Simulation summary

monoclinic Fe3Ni7 in C2/m (+3% isotropic strain within the (001) plane) was studied in DFT (PBEsol), where its mean atomic volume equals 11 Å^3/atom.
Within DFT (PBEsol), monoclinic ordered Hf1.5Zr0.5Ni2GaSb in C2 (uniaxial strain ε = +2.4% along [001]) is found to have a mean atomic volume of 18 Å^3/atom.
cubic MgPtNiIn in F-43m (at 6 gigapascals) was studied in TM, where its mean atomic volume equals 15 Å^3/atom.
cubic TaNi3 in Pm-3m was studied in PET-OMat-S (machine-learned potential), where its mean atomic volume equals 12 Å^3/atom. Experiment gives TaNi3 (Pmmn) a volume of 12.34 Å³/atom (diffraction).
Within MACE-MPA-0 (machine-learned potential), rhombohedral ordered K0.5Li0.5NbS3 in R3 is found to have a mean atomic volume of 26 Å^3/atom.
Within rev-vdW-DF2, monoclinic MoPt3S8 in C2/m is found to have a mean atomic volume of 18 Å^3/atom.
Within SevenNet-l3i5 (machine-learned potential), cubic MnAl in Pm-3m is found to have a mean atomic volume of 13 Å^3/atom.
cubic LaAu3O4 in Pm-3n was studied in HSEsol, where its mean atomic volume equals 14 Å^3/atom.
Co3Ni in P63/mmc (at 8 GPa) was studied in CHGNet 0.3.0 (machine-learned potential), where its mean atomic volume equals 10 Å^3/atom.
Within hybrid DFT (HSE06), trigonal ordered Mg0.5Cd0.25Zn0.25S in P3m1 (P3m1 configuration, 30% heteroatomic pairs) is found to have a mean atomic volume of 23 Å^3/atom.
trigonal Mg4Hg2STe5 in P3m1 (at 2 gigapascals) was studied in hybrid DFT (HSE06), where its mean atomic volume equals 25 Å^3/atom.
rhombohedral CdCr2VO6 in R3 (R3 configuration, 38% heteroatomic pairs) was studied in PET-OMat-S (machine-learned potential), where its mean atomic volume equals 11 Å^3/atom.
monoclinic Sr2FeNbO6 in C2/m was studied in SevenNet-0 (machine-learned potential) (remark: not the ground state), where its mean atomic volume equals 13 Å^3/atom.
Within PET-OMAD-S (machine-learned potential), beta-brass (CuZn) in Pm-3m (+0.75% biaxial strain in the (111) plane) is found to have a mean atomic volume of 12 Å^3/atom. Experimentally, unstrained CuZn (Pm-3m) has a volume of 12.77 Å³/atom (diffraction).
A15 Nb3Sn (+3% isotropic strain within the (001) plane) was studied in DFT (PBEsol), where its mean atomic volume equals 19 Å^3/atom. Experiment gives unstrained Nb3Sn (Pm-3n) a volume of 18.33 Å³/atom (diffraction).
Within DFT (PBEsol), tetragonal ordered W1.5Mo1.5Pt in P-4m2 is found to have a mean atomic volume of 15 Å^3/atom.